First-principles data

HgSnAs2 (space group I-42d) by DFT (PBE) => magnetization M 0.0 μB per atom
scheelite-type PWO (space group #88) by an optimally tuned hybrid (PBE-based) => tuned fraction of short-range exact exchange 22.4 %, WF spread Ω for the orbital used to tune the hybrid 1.15 Å²
Cu10Ir7W3 (space group #123), spin-paired calculation by DFT (PBE) => calculated density 15.59 g/cc, cohesive energy per atom 5.65 eV per atom, total density of states (TDOS) at E_F 0.60 per eV per atom
Cl3CsI2Pb2 (space group #15) by DFT (PBE) => formation energy per atom -1.2 eV per atom
MgAgSb (magnesium silver antimonide) (space group #216) by r2SCAN+rVV10 => shear modulus of elasticity 22 GPa, E-modulus 59 GPa; vs measured: MgAgSb (I-4c2): Young's modulus 55 GPa (polycrystal, nanostructure, indentation)
Na2SnS3 (space group Cc) by r2SCAN meta-GGA => calculated density 2.90 g/cc, signed distance to the hull of all other phases (positive above) 59 meV/atom, cohesive energy per atom 3.35 eV per atom; vs measured: Na2SnS3 (α (low-temperature), monoclinic, C2/c): density 3.43 g/cm³ (calculated from X-ray cell)
O6ScSn2Ta (space group #160) by HSE06 hybrid DFT => calculated minimum direct band gap 3.60 eV
F6Li2RbY (space group #4) by r2SCAN meta-GGA => formation energy per atom -3.6 eV per atom
Ag2TeO4 (space group Fddd) by DFT (PBE) => magnetization M 0.0 μB per atom
CdO5V2 (space group #59) by r2SCAN+rVV10 => largest local moment 0.70 μB, μ_0M 0.00 T, lowest energy among non-FM spin configurations, referenced to FM -11 meV per magnetic atom
Ge4Ho3Pd4 (space group #71) by r2SCAN meta-GGA => formation energy per atom -1.0 eV per atom
Na2Ca2ThO5 (space group C2/m) by r2SCAN meta-GGA => magnetization M 0.0 μB per atom
BaHfSiO5 (space group C2/c) by DFT (PBE) => volume per atom 15 A^3/atom
CrIrPt2 (space group P4/mmm) by r2SCAN meta-GGA => volume per atom 14 A^3/atom
AgFeS2 (silver iron sulfide) (space group #122) by r2SCAN meta-GGA => calculated density 4.55 g/cc, signed distance to the hull of all other phases (positive above) -30 meV/atom, cohesive energy per atom 3.80 eV per atom; vs measured: density 4.53 g/cm³ (chalcopyrite)
K2PtTe2 (space group #71) by r2SCAN meta-GGA => calculated density 5.38 g/cc, signed distance to the hull of all other phases (positive above) -45 meV/atom
KPb2S3Tl (space group #11) by r2SCAN+rVV10 => formation energy per atom -0.8 eV per atom
Hf2Mg3S8Ta2 (space group #10) by DFT (PBEsol) => formation energy per atom -1.4 eV per atom
CoO4Te (space group #14) by r2SCAN+U+rVV10 => calculated density 6.25 g/cc, signed distance to the hull of all other phases (positive above) -77 meV/atom
As2BiCsZn4 (space group #123) by r2SCAN+rVV10 => magnetization M 0.0 μB per atom
MnRhSe3Tl (space group #160) by r2SCAN meta-GGA => volume per atom 24 A^3/atom
Sb2Sn5Te8 (space group #164), start: r²SCAN by G₀W₀@r2SCAN => lowest direct QP gap from one-shot GW starting from r2SCAN 0.45 eV, energy difference between the lowest direct and fundamental quasiparticle gaps (G₀W₀, r²SCAN starting point) 0.13 eV
Bi2Ca2Sr (space group #36) by r2SCANh => formation energy per atom -1.1 eV per atom
CoIrOs4Re2 (space group #38) by r2SCAN meta-GGA => calculated E_g 0.0 eV
As2HgO6 (space group #162) by DFT (PBE) => shear modulus of elasticity 35 GPa, E-modulus 96 GPa
CaMgSn (space group #62) by DFT (PBE) => calculated density 3.71 g/cc, signed distance to the hull of all other phases (positive above) -103 meV/atom, cohesive energy per atom 2.75 eV per atom, total density of states (TDOS) at E_F 0.12 per eV per atom
Cl3Cu2O4Tc (space group #4), element: Li by the filling of voids (a learned potential's choice of filling) => moles of Li atoms taken up per mole of host formula units 1
BiGdPd2 (space group #225) by r2SCAN meta-GGA => volume per atom 21 A^3/atom
NdRh2Ge2 (space group I4/mmm) by DFT (PBE) (remark: 4f moments left out) => magnetization M 0.0 μB per atom; vs measured: saturation moment per atom 0.518 μB (in a saturating field, 4.2 K, extraction magnetometry)
Br6TcV (space group #162) by r2SCAN+U+rVV10 => calculated density 4.64 g/cc, signed distance to the hull of all other phases (positive above) -29 meV/atom
CsI3V (space group #194) by DFT (PBE) => volume per atom 41 A^3/atom; vs measured: volume 38.72 Å³/atom (diffraction)
LiH (lithium hydride) (space group #225) by DFT (PBE) => bulk elastic modulus 36 GPa; vs measured: bulk modulus 31.5 GPa (single crystal, 298 K, 7Li isotope, adiabatic)